Crystal; Symmetry; Case; Theory; Remark; Result; lab value
monoclinic Be2GeSiN4; P21; -; r2SCAN meta-GGA; -; "shear modulus of elasticity 171 GPa; Young's modulus E 409 GPa"; -
Mg4MnTe4S; I-4; -; r²SCAN+rVV10; -; formation enthalpy -1.0 eV/atom; -
tetragonal ThPaSbTe; P4/nmm; -; r2SCAN meta-GGA; -; formation enthalpy -0.9 eV/atom; -
tetragonal SiSe2 (silicon diselenide); I-42d; bands: hse06, direction: fastest, kelvin: 300, field: 100, length: 50; ensemble Monte Carlo (on r²SCAN's valleys corrected by HSE06); with couplings borrowed from higher states; "maximum electron drift velocity 0.61 10⁷ cm/s; electric field to reach 90% of the maximum electron drift velocity 170 kV/cm; drop in electron drift velocity from its peak to its value at twice the peak field 10 %; drift velocity of electrons in an electric field of 100 kV/cm 0.45 10⁷ cm/s; ensemble-averaged electron energy at a field strength of 100 kV/cm 0.060 eV; electron ⟨v⟩ over the first 50 nm travelled at F = 100 kV/cm 0.44 10⁷ cm/s"; -
monoclinic Ag2NiGa2Te5; C2; -; HSE06 hybrid DFT; -; "calculated minimum direct energy gap 1.27 eV; theoretical density 5.82 g/cm3; formation energy with respect to competing phases 38 meV/atom"; -
rhombohedral Sc6WO12; R-3; -; r2SCAN meta-GGA; -; bulk modulus K 113 GPa; -
Li3YP2; P-3m1; -; HSE06 with spin-orbit coupling where it matters, over all directions; -; me* 0.34 m0; -
monoclinic In4Se2S3; C2/m; -; r²SCAN+rVV10, from the optical spectrum; -; plasma frequency ωp of the free electrons 3.67 eV; -
Cu3ZnGa3; R3m; -; r2SCAN meta-GGA; -; magnetization M 0.0 μ_B/atom; -
orthorhombic MgAl2SiP4; Pmn21; temperature: 300, grain: 20, mass of: Al, mass: 89.0; Boltzmann equation in the hybrid HSE06, with Al's mass set to 89; -; "proportion of lattice thermal conductivity due to interband phonon tunnelling at 300 K (Boltzmann transport, HSE06, modified mass for one element) 0.38 %; four-phonon scattering fraction for heat-carrying phonons at 300 K (BTE, HSE06, one element's mass changed) 6.3 %; κL-weighted median phonon MFP at 300 K (HSE06 BTE, one element's atomic mass modified) 416.2 nm; HSE06 phonon BTE thermal conductivity in the a direction at 300 K with a modified mass for one atomic species 29.44 W/m·K; lattice thermal conductivity along the b axis at 300 K from the Boltzmann transport equation in HSE06 with the atomic mass of one element changed 26.05 W/m·K; c-axis lattice thermal conductivity κl at T = 300 K from Boltzmann transport with the HSE06 hybrid functional and a modified mass for one element 26.57 W/m·K"; -
MgZnTe3; Pnma; -; r²SCAN+rVV10; -; bulk modulus K 42 GPa; -
Cu2TiO4; Imma; -; r²SCAN+U; -; magnetization M 0.0 μ_B/atom; -
orthorhombic GeSiB39As39; Pmm2; -; HSE06 hybrid DFT; -; formation enthalpy -0.1 eV/atom; -
tetragonal Ta8O; I4/mmm; -; r2SCAN meta-GGA; -; formation enthalpy -0.5 eV/atom; -
brownmillerite Sr2In2O5; Ima2; -; r2SCAN meta-GGA; -; volume 16 A^3/atom; volume = 15.46 Å³/atom (diffraction)
tetragonal TiSiSe; P4/nmm; spin-unpolarized; r2SCAN meta-GGA; -; "theoretical density 4.90 g/cm3; cohesion energy 4.90 eV/atom; electronic density of states at the Fermi level N(EF) 0.226 per eV per atom"; -
trigonal LaAcO2Te; P3m1; (01-12)-oriented surface; r²SCAN+rVV10; -; specific surface energy 0.8 J m⁻²; -
AgCuHgZnBr6; C2; -; r²SCANh; -; calculated bandgap energy 1.8 eV; -
monoclinic GaSO3Cl2F; Cm; -; r²SCAN+rVV10; -; formation enthalpy -1.5 eV/atom; -
rhombohedral PtSnS; R3; -; HSE06 hybrid DFT; -; calculated minimum direct energy gap 0.70 eV; -
tetragonal VMnCo4Ge2; P4/mmm; -; r2SCAN meta-GGA; -; bulk modulus K 207 GPa; -
monoclinic Cs2NaNi2PtRhTe6; C2/m; -; r²SCAN+rVV10; -; magnetization M 0.0 μ_B/atom; -
cubic NaPb2IO6; Pa-3; (110)-oriented surface; r2SCAN meta-GGA; -; specific surface energy 0.6 J m⁻²; -
orthorhombic LaYSn2O7; Imma; -; HSE06 hybrid DFT; -; calculated minimum direct energy gap 4.46 eV; -
hexagonal BaNb3S6; P-62m; -; r2SCAN meta-GGA; -; "RMS Fermi velocity vF,rms 3.29 10⁵ m/s; plasma frequency ωp along a 2.40 eV; plasma frequency along the b axis 2.40 eV; c-axis plasma frequency 0.54 eV"; -
rhombohedral Y3VO6; R-3; -; r²SCAN+U; -; volume 14 A^3/atom; -
hexagonal LaCd2ZnP3; P63/mmc; -; HSE06 hybrid DFT; -; calculated bandgap energy 1.3 eV; -
vacancy-ordered double perovskite cesium tin(IV) iodide; -; (111)-oriented surface; r2SCAN meta-GGA; -; specific surface energy 0.1 J m⁻²; -
Mg2ZnN2; R-3m; -; r2SCAN meta-GGA; -; "theoretical density 3.44 g/cm3; formation energy with respect to competing phases 17 meV/atom; cohesion energy 3.55 eV/atom"; -
monoclinic Ca7Pd3O12; C2; -; r2SCAN meta-GGA; -; volume 13 A^3/atom; -
LaAg3O6; C2/m; -; HSE06 hybrid DFT; -; calculated minimum direct energy gap 2.03 eV; -
tetragonal Cs3CuO2; P41212; -; r²SCAN+U; -; magnetization M 0.0 μ_B/atom; -